[hybrid DFT (HSE06)] ordered MgTe₀.₇₅S₀.₂₅ (P-4m2): theoretical minimum direct band gap = 2.99 eV
[hybrid DFT (HSE06)] AgHgTeCl (Pbam): theoretical minimum direct band gap = 1.65 eV
[DFT (r2SCAN)] Bi₃InO₁₆Ta₄ (P2): theoretical minimum direct band gap = 3.35 eV
[hybrid DFT (HSE06)] ordered GdI₀.₅Cl₂.₅ (Amm2): theoretical minimum direct band gap = 3.43 eV
[HSE06+D3] geikielite (MgTiO3) (R-3): theoretical minimum direct band gap = 5.44 eV, calculated density = 4.03 g/cc, energy relative to competing phases = -32 meV atom⁻¹ [experiment: band gap 3.7 eV (geikielite), density 3.91 g/cm³ (single crystal, synthetic crystals, specific gravity)]
[DFT (r2SCAN)] Al₅C₃N (P6₃/mmc), treated as non-magnetic: theoretical minimum direct band gap = 2.54 eV
[hybrid DFT (HSE06)] AsNiO₄Tl (R-3): theoretical minimum direct band gap = 4.49 eV
[hybrid DFT (HSE06)] chalcopyrite AgGaSe₂: theoretical minimum direct band gap = 1.40 eV, theoretical energy gap including spin-orbit interaction = 1.35 eV [experiment: band gap 1.83 eV (direct), band gap 1.7 eV (optical absorption edge)]
[HSEsol] GeHgNa₂Te₄ (I-4): theoretical minimum direct band gap = 1.72 eV, calculated density = 4.90 g/cc, energy relative to competing phases = 51 meV atom⁻¹
[r2SCAN0] MgTi2O2(PO4)2 (P21/c): theoretical minimum direct band gap = 6.41 eV, calculated density = 3.33 g/cc, energy relative to competing phases = -10 meV atom⁻¹ [experiment: band gap 3.37 eV (powder, diffuse reflectance)]
[hybrid DFT (HSE06)] ZnIn2SnO6 (R3): theoretical minimum direct band gap = 3.05 eV
[r2SCAN+U] NbV3O8 (Cm): theoretical minimum direct band gap = 1.14 eV
[hybrid DFT (HSE06)] LaO₁₂Sc₄Y₃ (Pm): theoretical minimum direct band gap = 6.15 eV, theoretical energy gap including spin-orbit interaction = 6.14 eV
[r2SCAN+U] Li2MnV(PO4)2F2 (P-1): theoretical minimum direct band gap = 0.94 eV
[hybrid DFT (HSE06)] AcSb (Fm-3m): theoretical minimum direct band gap = 0.63 eV
[hybrid DFT (HSE06)] Au₂BaGeSe₄ (C222₁): theoretical minimum direct band gap = 1.30 eV
[hybrid DFT (HSE06)] GaInO₅Zn₂ (P6₃/mmc): theoretical minimum direct band gap = 3.06 eV [experiment: band gap 3.23 eV (powder, optical gap)]
[hybrid DFT (HSE06)] O₆Se₂Ti (P2₁/c): theoretical minimum direct band gap = 4.04 eV, theoretical energy gap including spin-orbit interaction = 4.03 eV
[hybrid DFT (HSE06)] MnVO4 (Cmcm): theoretical minimum direct band gap = 2.96 eV, calculated density = 4.00 g/cc, energy relative to competing phases = 19 meV atom⁻¹
[hybrid DFT (HSE06)] Cr2F5 (C2/c): theoretical minimum direct band gap = 2.61 eV
[HSE06+D3] 4H-Se₂Sn (P6₃mc): theoretical minimum direct band gap = 1.29 eV, calculated density = 6.21 g/cc, energy relative to competing phases = -63 meV atom⁻¹ [experiment: Se2Sn (phase not stated): smallest direct gap 1.97 eV (single crystal, 77 K, allowed direct transitions, n-type, optical absorption); Se2Sn (trigonal, P-3m1): density 6.01 g/cm³]
[hybrid DFT (HSE06)] BeHgTe₂ (I-42d): theoretical minimum direct band gap = 1.83 eV
[HSE06+D3] F₄Se (P2₁2₁2₁): theoretical minimum direct band gap = 6.23 eV, calculated density = 3.16 g/cc, energy relative to competing phases = -143 meV atom⁻¹
[hybrid DFT (HSE06)] Hg₃Se₄Tl₂ (C2/c): theoretical minimum direct band gap = 1.95 eV, theoretical energy gap including spin-orbit interaction = 1.78 eV [experiment: optical gap 1.57 eV (at an unstated temperature)]
[hybrid DFT (HSE06)] K4Hf5O12 (P-3m1): theoretical minimum direct band gap = 4.73 eV
[r2SCAN+U] Mg2Sn3O8 (P63mc): theoretical minimum direct band gap = 2.89 eV
[hybrid DFT (HSE06)] double perovskite Gd₂O₆TiZn: theoretical minimum direct band gap = 4.80 eV, theoretical energy gap including spin-orbit interaction = 4.79 eV [experiment: band gap 3.8 eV (powder, diffuse reflectance)]
[HSE06+D3] AsGaS₃ (Cmc2₁): theoretical minimum direct band gap = 2.14 eV, calculated density = 4.24 g/cc, energy relative to competing phases = 89 meV atom⁻¹
[hybrid DFT (HSE06)] InLaO₄Sr (Pca2₁): theoretical minimum direct band gap = 4.34 eV, theoretical energy gap including spin-orbit interaction = 4.34 eV, calculated density = 6.18 g/cc, energy relative to competing phases = 35 meV atom⁻¹
[hybrid DFT (HSE06)] Mg₃O₆W (R-3): theoretical minimum direct band gap = 4.91 eV, theoretical energy gap including spin-orbit interaction = 4.74 eV
[hybrid DFT (HSE06)] Cl₇Dy₂Rb (Pnma) (remark: 4f levels left out): theoretical minimum direct band gap = 5.84 eV, theoretical energy gap including spin-orbit interaction = 5.79 eV
[hybrid DFT (HSE06)] TaNbO4 (I41/a): theoretical minimum direct band gap = 1.63 eV, theoretical energy gap including spin-orbit interaction = 1.45 eV, calculated density = 8.03 g/cc, energy relative to competing phases = 55 meV atom⁻¹